Formula & Symmetry & System & Theory & Remark & Computed E$_{g}$ (direct) [eV] & expt. \\
\hline
tetragonal LaAlO$_{3}$ & I4/mcm & - & PBE0@PBE & - & 6.053 & LaAlO3 (R-3c): band gap = 5.6 eV (single crystal, optical measurement) \\
matlockite-type YOCl & - & under biaxial strain of +4.5% in the (110) plane, other dimensions fixed & DFT-PBE & - & 4.804 & - \\
cubic Tl$_{6}$NbAsSe$_{8}$ & P$\bar{4}$3m & ε$_{biax}$ = -3% in the (001) plane & HSE06@PBE & - & 1.474 & - \\
trigonal TiSnS$_{4}$ & P$\bar{3}$m1 & ε$_{biax}$ = +0.8% in the (0001) plane & hybrid DFT (HSE06) & - & 1.194 & - \\
AlPS4 & P-42c & +3% biaxial strain in the (001) plane, other dimensions held & GW (G0W0 from PBE) & - & 4.530 & - \\
orthorhombic Al$_{3}$BSb$_{2}$As$_{2}$ & Pmm2 & - & hybrid DFT (HSE06) & doubtful: the step to a band edge, which was taken from another method's bands, may not hold here & 0.678 & - \\
orthorhombic Ga$_{2}$AlAs$_{3}$ & Imm2 & +2% [010] uniaxial strain & PBE+D4 & - & 0.834 & - \\
ideal β-cristobalite SiO$_{2}$ & - & under biaxial strain of +2% in the (110) plane, other dimensions fixed & DFT-PBE & - & 5.102 & unstrained SiO2 (P42/mnm): optical gap = 8.75 eV (single crystal, 290 K, optical absorption threshold) \\